Calculated properties

BaCdOPo (space group P63mc)
functional: DFT (PBEsol)
formation energy: -1.4 eV/atom

Zr3SSeTe4 (space group P3m1, trigonal), +2% equibiaxial strain in (0001), other strain components zero
functional: DFT-LDA
density of states within about 0.2 eV of the Fermi level: 0.260 states/eV per atom
energy relative to the unstrained cell: 7.005 meV/atom
mean in-plane stress, positive in tension: 2.088 GPa

NbMo (space group Amm2, orthorhombic)
functional: r2SCAN+rVV10+SOC
density of states within about 0.2 eV of the Fermi level: 0.630 states/eV per atom

ZGP (space group P-4m2, tetragonal)
functional: DFT (PBEsol)
lowest optical phonon at the zone centre (negative if imaginary): 91.97 cm⁻¹
mean lattice thermal conductivity at 300 K: 52.04 W/(m K)
lattice thermal conductivity across the c axis at 300 K: 54.66 W/(m K)
lattice thermal conductivity along the c axis at 300 K: 46.79 W/(m K)
mean lattice thermal conductivity at 300 K with a single isotope of each element: 60.59 W/(m K)
observed: ZnGeP2 (I-42d): thermal conductivity = 35 W/(m K) (in the basal plane, 300 K), thermal conductivity = 36 W/(m K) (along c, 300 K); ZnGeP2 (chalcopyrite, I-42d): thermal conductivity = 0.35 W/(cm K) (single crystal)

Sr2IrCuN2 (space group Pmmm, orthorhombic)
functional: MACE-MPA-0 (machine-learned potential)
remark: without LO-TO splitting
highest zone-center phonon: 594 cm-1

alpha-magnesium sulphate, external pressure of 5 GPa
functional: HSE06 hybrid DFT
calculated band gap: 8.1 eV

LuAl (space group Pm-3m, cubic)
functional: GAM
density of states within about 0.2 eV of the Fermi level: 0.403 states/eV per atom
mean Fermi velocity: 7.069 10⁵ m/s
shear modulus (Hill average): 55.17 GPa
Young's modulus (Hill average): 136.5 GPa
elastic constant C11: 116.1 GPa
elastic constant C12: 71.80 GPa

GaBiS3 (space group P21/m, monoclinic)
functional: r2SCAN+rVV10+SOC
electron effective mass: 0.77 m_e

K3Ag3BiP (space group R3m, rhombohedral)
functional: PBEsol+SOC
calculated band gap: 0.9 eV

Ti3Cd (space group P63/mmc, hexagonal)
functional: r2SCAN+SOC
calculated band gap: 0.0 eV

V5Si (space group Cmmm), at 3 GPa
functional: r2SCAN meta-GGA
density of states within about 0.2 eV of the Fermi level: 0.833 states/eV per atom

Cs2Li3I5 (space group C2/m, monoclinic)
functional: N12-SX
calculated smallest direct gap: 4.963 eV

Ge4F4I3Br (space group Cm, monoclinic)
functional: r2SCAN+rVV10
remark: without LO-TO splitting
highest zone-center phonon: 503 cm-1

antimony selenobromide (space group P21/m, monoclinic)
functional: DFT-LDA
lowest optical phonon at the zone centre (negative if imaginary): 51.49 cm⁻¹

Nb6PtAg (space group Pm-3, cubic)
functional: DFT (PBEsol)
remark: without LO-TO splitting
highest zone-center phonon: 274 cm-1

CsAgCdSe2 (space group Cmme)
functional: SevenNet-0 (machine-learned potential)
volume: 33 Å³/atom

Rb3CuI2 (space group Immm, orthorhombic), ε_biax = +0.5% in the (001) plane
functional: DD-RSH-CAM
calculated band gap: 3.7 eV

CsBaSb (space group P4/nmm)
functional: DFT (PBEsol)
lowest optical phonon at the zone centre (negative if imaginary): 37.49 cm⁻¹

β-PbO (space group Pbcm), +1% biaxial strain in the (100) plane
functional: optB86b-vdW
energy relative to the unstrained cell: 0.901 meV/atom
mean in-plane stress, positive in tension: 0.920 GPa

Zr2As (space group I4/mmm)
functional: MS2
density of states within about 0.2 eV of the Fermi level: 0.610 states/eV per atom

MgZn5Se6 (space group Cm, monoclinic)
functional: HSE06 hybrid DFT
formation energy: -1.0 eV/atom

Fe3CoNi2 (space group Pmmm, orthorhombic)
functional: DFT (PBEsol)
lattice constant a: 2.470 Å
lattice constant b: 3.509 Å
lattice constant c: 7.455 Å
density: 8.837 g/cm³
mean distance to the nearest neighbour: 2.470 Å

LaTi3 (space group P-6m2)
functional: r2SCAN meta-GGA
remark: doubtful
mean Fermi velocity: 2.481 10⁵ m/s

cadmium germanium nitride (space group I-4m2, tetragonal)
functional: DFT-LDA
density of states within about 0.2 eV of the Fermi level: 0.101 states/eV per atom

SrAl2Se4 (space group P4/nbm, tetragonal)
functional: MACE-MPA-0+D3(BJ) (machine-learned potential)
formation energy: -1.3 eV/atom

YSbO3 (space group R3m, rhombohedral)
functional: SCAN+rVV10
formation energy: -2.7 eV/atom

BeCd5S4Se2 (space group Cm, monoclinic)
functional: DFT (PBEsol)
electron effective mass: 0.13 m_e

L21 MnFe2Si, +0.75% [001] uniaxial strain
functional: PET-OMat-S (machine-learned potential)
energy relative to the unstrained cell: 0.413 meV/atom
uniaxial stress, positive in tension: 1.645 GPa

Pt2PdAl (space group Fmmm, orthorhombic)
functional: DFT (PBEsol)
bulk modulus: 227 GPa

ZnIn4N4S (space group R3m, rhombohedral)
functional: r2SCAN meta-GGA
volume: 16 Å³/atom

CaPtAs (space group P-6m2)
functional: DFT (PBEsol)
resistivity at 300 K: 26 μΩ cm

La2YTl3Se6 (space group C2/m, monoclinic)
functional: SevenNet-l3i5 (machine-learned potential)
volume: 32 Å³/atom